DFT results

| crystal | space group | case | theory | remark | calculated Eg^dir [eV] | experimental value |
|---|---|---|---|---|---|---|
| hexagonal trilithium bismuthide | P6₃/mmc | - | DFT (PBEsol) | - | 0.906 | - |
| monoclinic Zn₂As₃I | C2/c | - | HSE06@PBE | - | 1.899 | - |
| rhombohedral NaTlF₂ | R3̄m | (112̄0) surface, 3.5 Å film | HSE06@PBE | - | 5.258 | - |
| Cu4OSe | P-43m | (110) surface, 9.9 Å film | r2SCAN+rVV10 | doubtful: the gap is so narrow that the bands may be crossed or inverted | 0.115 | - |
| monoclinic ordered In₀.₇₅Ga₀.₂₅Se | Cm | - | HSE06@PBE | - | 0.900 | - |
| zinc gallium sulfide | - | film with its surfaces parallel to the (101) planes, about 9 Å thick (on the ordered crystal's own axes) | HSE06@PBE | - | 3.216 | - |
| trigonal ordered In₀.₅Ga₀.₅N | P3m1 | - | HSE06@PBE | - | 1.358 | In0.5Ga0.5N (alloy, wurtzite, P63mc): band gap 1.75 eV (film, 295 K, optical absorption) |
| HfTiO4 | I-4m2 | (100) surface, 7.8 Å film | PBEsol+U | - | 3.508 | - |